Q: What does WC give for O4 Ta1 Y1 (space group Cmmm) (remark: without LO-TO splitting)?
A: The ω_max(Γ) is 806 1/cm.
Measurements on O4 Ta1 Y1 (C2/c) find a highest zone-centre phonon of 825 cm⁻¹ (powder, Raman at room temperature).

Task: estimate the r2SCAN+D3(BJ) result for Ag1 Sn3 (space group Pm3̄m) (remark: doubtful: the k-mesh, or the interpolation on it, may be too coarse).
Answer: density of states N(E) averaged over approximately E_F ± 0.2 eV 0.359 states/eV per atom and average v_F 8.643 10⁵ m/s

Task: estimate the DFT-PBE result for bcc Mo (8 GPa).
Answer: density of states N(E) averaged over approximately E_F ± 0.2 eV 0.614 states/eV per atom and average v_F 8.071 10⁵ m/s

Q: What does PBE+D3(BJ) give for WReSe3Te (space group P3m1)?
A: The density of states N(E) averaged over approximately E_F ± 0.2 eV is 0.510 states/eV per atom, the spin polarisation in the vicinity of the Fermi level is 18.93 % and the maximum atom-resolved spin moment is 0.420 μ_B.

Q: What does PBEsol+D3(BJ) give for B6 O1 (space group R3̄m) (+1.6% [11̄00] uniaxial strain)?
A: The electron band mass is 0.34 m_0.

Q: What does EAM (force field) give for hexagonal close-packed Pd?
A: The volume per atom is 14.8 Å³/atom.
As measured, Pd (Fm-3m) has a volume of 14.75 Å³/atom (diffraction).

Task: estimate the DFT-r2SCAN result for Na2WO4 (space group Fd-3m) (-3% uniaxial strain along [111]) (remark: doubtful).
Answer: electron band mass 4.90 m_0

Task: estimate the PET-OMAD-S (machine-learned potential) result for a sheet of ScSbSeTe2 (+1.2% biaxial strain in its plane).
Answer: E(ε) − E(0) 1.797 meV per atom and mean normal membrane stress (tension positive) 0.827 N/m

Task: estimate the DFT-r2SCAN result for Cr1 F6 Li1 Na2 (space group Fm3̄m).
Answer: net magnetic moment μ 0.30 μB per atom

Task: estimate the DFT (LDA) result for Nb1 S4 Sb1 (space group Cmmm).
Answer: density of states N(E) averaged over approximately E_F ± 0.2 eV 0.311 states/eV per atom

Q: What does LAK give for CuNi3Zn4 (space group I4/mmm) (+1.6% biaxial strain in the (001) plane)?
A: The density of states N(E) averaged over approximately E_F ± 0.2 eV is 0.401 states/eV per atom.

Task: estimate the DFT-r2SCAN result for cubic Cu₂Se.
Answer: Voigt–Reuss–Hill shear modulus 5.15 GPa, polycrystalline Young's modulus (Hill) 15.16 GPa, C11 97.66 GPa, C12 90.56 GPa, C44 6.60 GPa and polycrystalline Poisson's ratio ν (Hill average) 0.473

Q: What does DFT-PBEsol give for Cu2 Ni1 Te3 (space group P6̄m2)?
A: The maximum atom-resolved spin moment is 0.000 μ_B.

Task: estimate the DFT-HSE06 result for Br1 Ca1 Cl1 (space group P2/m).
Answer: computed minimum direct energy gap 6.271 eV

Task: estimate the rVV10 result for simple cubic Bi (space group Pm-3m).
Answer: B_0 48 GPa
In experiments on Bi (R-3m), the bulk modulus is 31.3 GPa (293 K).

Q: What does SevenNet-0 (machine-learned potential) give for Nd2 S2 Te1 (space group P3̄m1)?
A: The volume per atom is 29.1 Å³/atom.
In experiments on Nd2 S2 Te1 (P-3m1), the volume is 28.33 Å³/atom (diffraction).

Q: What does DFT-PBE give for F4 Na1 Y1 (space group R3̄m)?
A: The volume per atom is 14.5 Å³/atom.

Q: What does DFT-PBEsol give for Al1 As4 Ga2 In1 (space group P4̄m2) (-1.2% [100] uniaxial strain)?
A: The volume per atom is 23.9 Å³/atom.

Q: What does DFT-PBEsol give for Cd2 Te3 Zn1 (space group Imm2)?
A: The longest Zn bond length in the first coordination shell is 2.660 Å.

Task: estimate the HSE06@PBE result for CdHgZn2S4 (space group P3m1) (+1% biaxial strain in the (10-10) plane).
Answer: computed E_g 1.71 eV

Task: estimate the vdW-DF-C09 result for Hf1 S4 V1 (space group P6̄m2) (magnetic ordering: ferromagnetic).
Answer: computed E_g 0.00 eV

Q: What does PET-OMat-S (machine-learned potential) give for Ge1 Li2 Mo1 O6 (space group R3̄)?
A: The Voigt–Reuss–Hill shear modulus is 103.6 GPa, the polycrystalline Young's modulus (Hill) is 252.5 GPa, the C11 is 282.8 GPa, the C12 is 61.84 GPa, the C13 is 95.34 GPa and the C33 is 275.5 GPa.

Q: What does SevenNet-l3i5+D3(BJ) (machine-learned potential) give for Ca1 O6 Sn1 Sr1 Ti1 (space group P4mm)?
A: The volume per atom is 12.7 Å³/atom.

Task: estimate the DFT-PBE result for Au1 Bi1 Cu1 Sb1 (space group P3m1).
Answer: density of states N(E) averaged over approximately E_F ± 0.2 eV 0.389 states/eV per atom